Simulation summary

| Compound | Symmetry | Functional | Remark | Result | observed |
|---|---|---|---|---|---|
| corundum-type titanium(III) oxide | - | B3LYP | - | calculated direct band gap 2.06 eV | - |
| rock-salt barium selenide | Fm-3m | PBE0 | - | enthalpy of formation -2.33 eV per atom | formation enthalpy = -89 kcal/mol (298.15 K) |
| CeVO4 | I41/amd | vdW-DF3-opt2 | - | net magnetization 0.17 μB/atom | - |
| BiMnO3 | C2/c | BEEF-vdW | - | spin magnetic moment of Mn 3.67 Bohr magnetons | BiMnO3 (monoclinic perovskite, C2): ordered moment = 3.2 μB (for Mn, 20 K, neutron powder diffraction) |
| alabandite (manganese sulfide) | - | BEEF-vdW | - | volume per atom 17.7 Å^3/atom | volume = 17.82 Å³/atom (diffraction) |
| fcc yttrium dihydride | - | PBE | - | volume per atom 11.8 Å^3/atom | volume = 11.71 Å³/atom (diffraction) |
| beryllium carbide | Fm-3m | r2SCANh | - | enthalpy of formation -0.30 eV per atom | formation enthalpy = -117.2 kJ/mol (298 K) |
| palladium | Fm-3m | revTPSS | - | net magnetization 0.32 μB/atom | - |
| Ni5 Pr1 | P6/mmm | r2SCAN+D4 | - | volume per atom 13.7 Å^3/atom | volume = 14.12 Å³/atom (diffraction) |
| zinc-blende beryllium telluride | - | BLYP | - | isotropic shear modulus 39.4 GPa; orientation-averaged Young's modulus 93.9 GPa; isotropic Poisson's ratio 0.192; elastic tensor component C11 91.0 GPa; elastic tensor component C12 30.7 GPa; elastic tensor component C13 30.7 GPa | BeTe (F-43m): C11 = 89 GPa (film, Raman frequencies of folded acoustic phonons) |
| Ag1 Gd1 Ge1 | P-62m | r2SCAN0 | - | volume per atom 21.1 Å^3/atom | volume = 20.92 Å³/atom (diffraction) |
| Nb4AlC3 MAX phase | - | optB86b-vdW | - | isotropic shear modulus 150 GPa; orientation-averaged Young's modulus 367 GPa; isotropic Poisson's ratio 0.225; elastic tensor component C11 432 GPa; elastic tensor component C12 128 GPa; elastic tensor component C13 135 GPa | shear modulus = 127 GPa, Young's modulus = 306 GPa, Poisson's ratio = 0.2 (413 MAX phase) |
| O20 P5 Rb3 Ti3 | Pca2_1 | rVV10 | - | a-axis length 18.411 Å; unit-cell parameter b 6.375 Å; cell parameter along the c axis 14.921 Å | a = 18.297, b = 6.304, c = 14.794 Å (orthorhombic, single crystal, 296.15 K, single-crystal XRD, on the paper's own axes) |
| Cs1 Lu7 S11 | Cmce | r2SCAN0 | - | calculated direct band gap 3.91 eV | - |
| chalcopyrite copper aluminum disulfide | - | HSE06 | - | calculated band gap E_g 3.15 eV | band gap = 3.5 eV (chalcopyrite) |
| alamosite (lead metasilicate) | - | r2SCAN+rVV10, corrected for spin-orbit coupling | - | enthalpy of formation -2.35 eV per atom | formation enthalpy = -273.83 kcal/mol (alamosite) |
| chalcopyrite zinc silicon arsenide | I-42d | HSE06+D3 | - | calculated band gap E_g 1.70 eV | band gap = 1.7 eV (chalcopyrite, 300 K, direct) |
| Gd1 Pt1 | Pnma | LAK | - | volume per atom 23.8 Å^3/atom | volume = 22.25 Å³/atom (diffraction) |
| rock-salt zirconium carbide | - | PBE+D3 | - | incompressibility 233 GPa | bulk modulus = 214.2 GPa (NaCl type (B1), 298 K, sample density 6.118 g/cm3) |
| orthorhombic cesium sulfate | - | AM05 | - | volume per atom 20.9 Å^3/atom | volume = 20.13 Å³/atom (diffraction) |
| orthorhombic perovskite strontium hafnate | Pnma | LAK | - | volume per atom 13.9 Å^3/atom | - |
| rock-salt magnesium oxide | - | HSE06+D3 | without LO-TO splitting | highest Γ-point phonon frequency 428 cm^-1 | highest zone-centre phonon = 401 cm⁻¹ (rocksalt, powder, IR absorption) |
| Ge1 Te4 Zr1 | Cmc2_1 | LAK | - | a-axis length 4.098 Å; unit-cell parameter b 17.274 Å; cell parameter along the c axis 11.383 Å | a = 3.979, b = 15.93, c = 10.996 Å (150 K, diffraction, on the paper's own axes) |
| PbO | P4/nmm | B3LYP | it relaxed far from the starting structure | calculated direct band gap 3.10 eV | smallest direct gap = 2.84 eV (300 K, optical absorption) |